DFT results

1. GaIn$_{3}$Sb$_{4}$ (space group I-42m, tetragonal), (0 0 1) surface plane: r2SCAN+rVV10 surface energy per unit area 0.73 J/m^2
2. 2H delafossite CuO$_{2}$Y: r2SCAN+rVV10 magnetic moment per atom 0.00 μB/atom
3. GeNa$_{2}$P$_{2}$ (space group Ibam, orthorhombic): Boltzmann equation in r2SCAN+rVV10 r2SCAN Boltzmann-equation mean phonon linewidth relative to frequency at 300 K 9.10 %
4. B1 scandium monosulfide: r2SCAN meta-GGA ΔE$_{f}$ -2.11 eV/atom [observed: formation enthalpy -413 kJ/mol (NaCl type, 298 K)]
5. zinc-blende CdTe (space group F-43m), (211) surface: r2SCAN+rVV10 surface energy per unit area 0.50 J/m^2
6. rubidium germanide (space group I4$_{1}$/acd, tetragonal): r2SCAN meta-GGA magnetic moment per atom 0.00 μB/atom
7. Ga$_{2}$O$_{5}$Ti (space group Cmcm, orthorhombic): HSEsol ΔE$_{f}$ -2.48 eV/atom
8. MgPd3As (space group Pnma): Meep, on r2SCAN+rVV10 dense-line contrast of the mask 95.7 %, best focus (BF) difference between two pitches on the photomask 9.1 nm
9. LiOH·H$_{2}$O (space group C2/m, monoclinic): r2SCAN meta-GGA mean atomic volume 7.5 Å3/atom [observed: volume 7.59 Å³/atom (diffraction)]
10. CsCl-type BeCo: r2SCAN meta-GGA absorption length at 30.4 nm (TDDFT) 24.8 nm, absorption length at 58.4 nm (TDDFT) 6.8 nm, TDDFT reflectance at 30.4 nm 0.84 %, TDDFT reflectance at 58.4 nm 17.7 %
11. Rb2Cu2SnTe4 (space group Fmm2): r2SCAN meta-GGA shear modulus of elasticity 14 GPa, Young's modulus (Y) 36 GPa
12. Ge$_{2}$SSe (space group P2$_{1}$/m, monoclinic): r2SCAN meta-GGA bulk modulus B 21 GPa
13. B$_{6}$CaHfO$_{18}$Sr$_{6}$ (space group R-3, rhombohedral): r2SCANh (remark: without LO-TO splitting) maximum zone-center phonon frequency (no LO-TO splitting) 1367 1/cm
14. GeMg$_{5}$Rh$_{6}$ (space group Immm, orthorhombic), (1 0 0) surface plane: r2SCAN meta-GGA surface energy per unit area 1.72 J/m^2
15. Ag$_{13}$Cd$_{3}$ (space group Amm2, orthorhombic): r2SCAN+D4 magnetic moment per atom 0.00 μB/atom
16. HSeZr (space group P-6m2, hexagonal): r2SCAN+rVV10 shear modulus of elasticity 55 GPa, Young's modulus (Y) 143 GPa